Compound & Space group & Case & expt. & Functional & Calculated band gap [eV] \\
\hline
HfSnS4 & P3m1 & +0.75% [1-100]/[11-20] shear strain & - & GW (G0W0@PBE) & 2.0 \\
α-quartz GeO2 & - & - & band gap = 6.6 eV (hexagonal, quartz type) & mBJ & 5.5 \\
Al2O3 & R3m & uniaxially strained by +0.8% along [0001] & unstrained Al2O3 (hR10, R-3c): band gap = 8.7 eV (ceramic, >99% purity) & GW (G0W0@PBE) & 6.3 \\
BaSnO3 & Pm-3m & constrained to the SrSnO3 lattice & unstrained BaSnO3 (cubic perovskite, Pm-3m): band gap = 3.17 eV (single crystal, 5 K, optical absorption) & GW (G0W0@PBEsol) & 3.0 \\
Au3Ag2Sn & C2/m & under biaxial strain of -1.2% in the (001) plane & - & PBEsol & 0.0 \\
Nb3W3PtAl & R3 & - & - & PBEsol & 0.0 \\
SnPtS4 & - & nanosheet, uniaxial Δa/a0 = +3% at fixed transverse dimensions, with a the shortest lattice vector & - & LDA & 1.2 \\
WO3 & P1 & under biaxial strain of -1.5% in the (001) plane & WO3 (P21/c): band gap = 2.7 eV (n-type) & PBE & 2.7 \\
TaWCrN3 & P3m1 & - & - & LDA (VWN) & 0.0 \\
Al4As3Sb & R3m & 2 GPa & - & r2SCANh & 1.4 \\
ScAlN2 & Pna21 & - & - & HSE06 & 4.3 \\
BaSrHfGeO6 & F-43m & - & - & HSEsol & 6.0 \\
Pb2HfTiO6 & Imm2 & - & - & HSE06 & 3.8 \\
AuAlN2 & R3m & - & - & rev-vdW-DF2 & 0.0 \\
SiTe2 & P-3m1 & - & - & HSE06 & 0.0 \\
Ge3Si & P3m1 & under biaxial strain of +0.75% in the (0001) plane & - & r²SCAN & 0.4 \\
ZrSSe & P3m1 & - & ZrSSe (P-3m1): band gap = 1.46 eV (single crystal, n-type, approximate) & GW (G0W0@PBE) & 1.1 \\
LaYO3 & P3m1 & 2.5 GPa & - & GW (G0W0@PBE) & 5.9 \\
Tl2Se & P63/mmc & at 0.5 GPa & - & GLLB-SC & 0.7 \\
PbSiGe2 & R3m & - & - & SCAN & 0.0 \\
SrSO3 & P21/m & - & - & HSE06@PBE & 5.9 \\
SnSSe & - & sheet & - & HSE06@PBE & 1.5 \\
Al4S3Se3 & P2/m & uniaxially strained by +1.5% along [100] & - & LDA (VWN) & 0.4 \\
Sn4SSe3 & Cm & - & Sn4SSe3 (alloy, Pnma): band gap = 0.99 eV (77 K) & r2SCAN+rVV10 & 0.0 \\